Volume: calculated and measured

orthorhombic RuTe2. Calculations give 22.54 Å³/atom with hybrid DFT (HSE06), 23.13 Å³/atom with DFT (r2SCAN) and 22.4 Å³/atom with DFT (LDA). In the lab it is 22.66 Å³/atom (diffraction).

C2H5ClZn (Pbca). Calculations give 10.71 Å³/atom with r2SCAN+rVV10. Measurements give 11.48 Å³/atom (140 K, diffraction).

NaYbNiWO6 (P21). Calculations give 11.18 Å³/atom with r2SCAN+U. In the lab it is 11.19 Å³/atom (300 K, diffraction).

SmVO4 (I41/amd). Calculations give 14.36 Å³/atom with DFT-PBE, 14.06 Å³/atom with DFT (r2SCAN) and 13.99 Å³/atom with hybrid DFT (HSE06). Experiment gives 13.89 Å³/atom (diffraction).

C4H17N2O12P3Zn2 (Pc). Calculations give 8.96 Å³/atom with r2SCAN+rVV10. Experiment gives 9.29 Å³/atom (295 K, diffraction).

β-NaFeO2-type LiInS2. Calculations give 23.43 Å³/atom with DFT-PBE, 22.47 Å³/atom with DFT-PBEsol and 21.57 Å³/atom with DFT (LDA). Measurements give 22.43 Å³/atom (diffraction).

WO(PO4) (Pna21). Calculations give 14.01 Å³/atom with r2SCAN+U. Experiment gives 13.67 Å³/atom (diffraction).

C14H12O8S4 (P-1). Calculations give 11.13 Å³/atom with r2SCAN+D4, 11.04 Å³/atom with r2SCAN+D3(BJ) and 10.86 Å³/atom with r2SCAN+rVV10. In the lab it is 11.43 Å³/atom (100 K, diffraction).

Tm2Ni21B6 (Fm-3m). Calculations give 10.1 Å³/atom with DFT (r2SCAN) and 10.35 Å³/atom with DFT-PBE. Measurements give 10.36 Å³/atom (diffraction).

Ho2SiO5 (P21/c). Calculations give 12.32 Å³/atom with hybrid DFT (HSE06) and 12.27 Å³/atom with DFT (r2SCAN). Experiment gives 12.47 Å³/atom (diffraction).

CoSe (P63/mmc). Calculations give 13.62 Å³/atom with DFT (LDA), 14.28 Å³/atom with hybrid DFT (HSE06) and 14.39 Å³/atom with DFT (r2SCAN). Experiment gives 15.12 Å³/atom (diffraction).

C5H9CuNO5 (P-1). Calculations give 9.08 Å³/atom with r2SCAN+rVV10. Experiment gives 9.83 Å³/atom (193 K, diffraction) and 9.99 Å³/atom (diffraction).